DFT results

orthorhombic Rb$_3$Ti$_3$O(PO$_4$)$_3$(P$_2$O$_7$) (Pca2$_1$); B3LYP; a-axis lattice constant: 18.557 Å; b lattice parameter: 6.347 Å; cell length c: 14.970 Å [experimental value: a = 18.297, b = 6.304, c = 14.794 Å (orthorhombic, single crystal, 296.15 K, single-crystal XRD, on the paper's own axes)]
wurtzite-stannite Cu$_2$MgSiS$_4$; HSEsol; theoretical band-gap energy: 3.1 eV [experimental value: band gap 3.2 eV (powder, UV/Vis/NIR diffuse reflectance)]
CsLaP4O12 (P21); r²SCAN+rVV10; a-axis lattice constant: 7.224 Å; b lattice parameter: 9.286 Å; cell length c: 8.813 Å; interaxial angle β: 99.36 deg
monoclinic Cs$_2$Hg$_3$I$_8$ (Cm); r²SCANh; a-axis lattice constant: 7.511 Å; b lattice parameter: 22.313 Å; cell length c: 7.929 Å; interaxial angle β: 109.52 deg
orthorhombic Ag$_2$CrO$_4$ (Pnma); PBE0; atomic volume: 14 Å³/atom [experimental value: volume 13.99 Å³/atom (diffraction)]
monoclinic ZrCl$_4$ (P2/c); r²SCAN0; theoretical min. direct gap: 6.07 eV
La4FeSb2S10 (Pbcm); r²SCANh; a-axis lattice constant: 15.086 Å; b lattice parameter: 7.670 Å; cell length c: 13.402 Å [experimental value: a = 15.066, b = 7.59, c = 13.341 Å (293 K, diffraction, on the paper's own axes)]
rock-salt NbN; PBE+D3; effective isotropic shear modulus μ: 138 GPa; Young's modulus of a randomly oriented polycrystal: 362 GPa; Poisson's ratio (polycrystalline average): 0.316; elastic stiffness coefficient c$_{11}$: 735 GPa; elastic stiffness coefficient c$_{12}$: 125 GPa; elastic stiffness coefficient c$_{13}$: 125 GPa [experimental value: shear modulus 165 GPa (Voigt average of elastic constants measured by neutron scattering), Young's modulus 400 GPa (sound velocity), Poisson's ratio 0.26 (sound velocity), C11 608 GPa (295 K, neutron scattering), C12 134 GPa (295 K, neutron scattering)]
AlB2-type MgB2 (P6/mmm); AM05, Reuss's bound, as under hydrostatic pressure; compression modulus: 147 GPa [experimental value: bulk modulus 155 GPa (hexagonal MgB2 (AlB2 type), powder, 300 K, synchrotron x-ray diffraction in diamond anvil cell)]
rhombohedral LiCa$_3$OsO$_6$ (R$\bar{3}$c); r²SCAN+rVV10; theoretical min. direct gap: 1.44 eV
matlockite-type PbBrF; vdW-DF-cx; effective isotropic shear modulus μ: 19.6 GPa; Young's modulus of a randomly oriented polycrystal: 51.7 GPa; Poisson's ratio (polycrystalline average): 0.322; elastic stiffness coefficient c$_{11}$: 78.9 GPa; elastic stiffness coefficient c$_{12}$: 43.0 GPa; elastic stiffness coefficient c$_{13}$: 39.3 GPa
monoclinic Ag$_2$In$_2$GeSe$_6$ (Cc), structure from r2SCAN with the rVV10 vdW correction; B3LYP; theoretical min. direct gap: 1.64 eV [experimental value: optical gap 1.55 eV (single crystal, 300 K)]
Heusler Ni$_2$TiGa (Fm$\bar{3}$m); r²SCAN+D4; a-axis lattice constant: 5.816 Å [experimental value: a = 5.88 Å (diffraction)]
Li2WO3(TeO3) (P21/c), on the r2SCAN structure; HISS; theoretical min. direct gap: 5.56 eV
zinc-blende InAs (F$\bar{4}$3m); PBE; formation energy: -0.2 eV atom⁻¹ [experimental value: formation enthalpy -57.7 kJ/mol (zincblende, 300 K)]
rock-salt SrTe; revTPSS; formation energy: -1.9 eV atom⁻¹
NiTa2O6 (P42/mnm); RPBE (remark: of the electrons alone, at long wavelengths); refractive index: 2.53; birefringence magnitude: 0.0825
1T-VSe2 (P-3m1); optB88-vdW; formation energy: -0.7 eV atom⁻¹
cubic NiSe$_2$; PET-OMat (a learned potential that was trained on PBE), at its own relaxed structure and not DFT's; formation energy: -0.2 eV atom⁻¹ [experimental value: formation enthalpy -109 kJ/mol (give or take 0.044, at 298 K)]
triclinic CuWO4 (P-1); BLYP; atomic volume: 13 Å³/atom [experimental value: volume 11.02 Å³/atom (diffraction)]
scheelite-type BaMoO$_4$; LAK; atomic volume: 17 Å³/atom [experimental value: volume 16.67 Å³/atom (298 K, diffraction)]
orthorhombic BaY$_2$ZnO$_5$ (Pnma); r²SCAN+rVV10; atomic volume: 14 Å³/atom [experimental value: volume 13.81 Å³/atom (diffraction)]
Ba2B6O9(OH)4 (P21); PBEsol; a-axis lattice constant: 6.784 Å; b lattice parameter: 8.698 Å; cell length c: 8.435 Å; interaxial angle β: 100.87 deg
Heusler Ru$_2$MnSi (Fm$\bar{3}$m); optB86b-vdW (remark: in its own antiferromagnetic order); magnetization M: 0.0 Bohr magnetons per atom
cubic KTaO$_3$; PBE (remark: of the electrons alone, at long wavelengths); refractive index: 2.33; birefringence magnitude: 0.000 [experimental value: refractive index 2.24 (cubic, single crystal, at 623 nm)]
orthorhombic La$_3$LuSe$_6$ (Pnnm); revPBE+D3; a-axis lattice constant: 14.524 Å; b lattice parameter: 17.448 Å; cell length c: 4.124 Å [experimental value: a = 14.62, b = 17.574, c = 4.154 Å (single crystal, 193 K, single-crystal X-ray diffraction, on the paper's own axes)]
α-Na$_3$AlF$_6$; MS2; atomic volume: 12 Å³/atom [experimental value: volume 11.74 Å³/atom (diffraction)]
γ-Si3N4 (Fd-3m); r²SCAN+rVV10; cohesive energy: 6.01 eV atom⁻¹ [experimental value: Si3N4 (α, P31c): cohesive energy 3993.2 kJ/mol]
beta-RuP4 (P-1); r²SCAN+rVV10; a-axis lattice constant: 4.722 Å; b lattice parameter: 7.154 Å; cell length c: 7.532 Å; unit cell angle ∠(b, c): 111.09 deg; interaxial angle β: 90.37 deg; unit cell angle ∠(a, b): 100.52 deg [experimental value: a = 4.713 Å (diffraction, on the paper's own axes)]
B2 TlCl; HSE06+D3 (remark: D3 may have made this false; of the electrons alone, at long wavelengths); refractive index: 2.23; birefringence magnitude: 0.000 [experimental value: refractive index 2.2 (at 750 nm)]
Ca4Al6WO16 (I-43m); r²SCAN+rVV10, corrected for spin-orbit coupling; formation energy: -3.2 eV atom⁻¹
EuPO4 (P21/c); HSE06; effective isotropic shear modulus μ: 59.5 GPa; Young's modulus of a randomly oriented polycrystal: 154 GPa; Poisson's ratio (polycrystalline average): 0.290; elastic stiffness coefficient c$_{11}$: 242 GPa; elastic stiffness coefficient c$_{12}$: 72.5 GPa; elastic stiffness coefficient c$_{13}$: 83.6 GPa [experimental value: shear modulus 63 GPa (monazite), Young's modulus 162 GPa (polycrystal)]